Calculated properties

| Formula | Symmetry | Case | experiment | Method | Result |
|---|---|---|---|---|---|
| Zn2Ag2NaKSi2O8 | P1 | - | - | r²SCAN | calculated band gap 1.9 eV |
| TaTiMgLiO6 | R3 | - | - | r²SCAN | volume 10 Å³ per atom |
| Ir2AlGaTe8 | P2/m | - | - | HSE06 | calculated band gap 0.0 eV |
| GdGa15As16 | I-43m | - | - | HSEsol | energy of formation -0.5 eV per atom |
| Sn5Hf18PdO48 | C2 | - | - | r²SCAN | density 8.92 g/cm³; energy above competing phases 41 meV/atom; cohesive energy 6.99 eV/atom |
| Nb4Ti2Ba4O13 | Fmm2 | - | - | r²SCAN | energy of formation -3.0 eV per atom |
| NaBTeO5 | Pna21 | (110) surface plane | - | r²SCAN | surface energy 1.0 J/m² |
| molybdenum monoboride (MoB) | I41/amd | (105) surface plane | - | r²SCAN | work function 5.0 eV |
| gadolinium dioxycarbonate (Gd2O2(CO3)) | Pnma | - | - | an estimate of Ce³⁺'s light (PBEsol ΔSCF and a learned potential's force constants, scaled to measurement) | estimated energy of Ce³⁺'s 5d-4f emission 3.10 eV |
| Sr7Sn23Sb2O32 | P1 | - | - | HSE06 | volume 19 Å³ per atom |
| Y3K2BO4N2 | R-3m | - | - | DD-r²SCANH with spin-orbit coupling | excess of the least direct gap over the band gap by DD-r2SCANH 0.19 eV |
| germanium disulphide (GeS2) | P3221 | - | GeS2 (I-42d): volume 22.88 Å³/atom (diffraction) | r²SCAN+rVV10 | volume 35 Å³ per atom |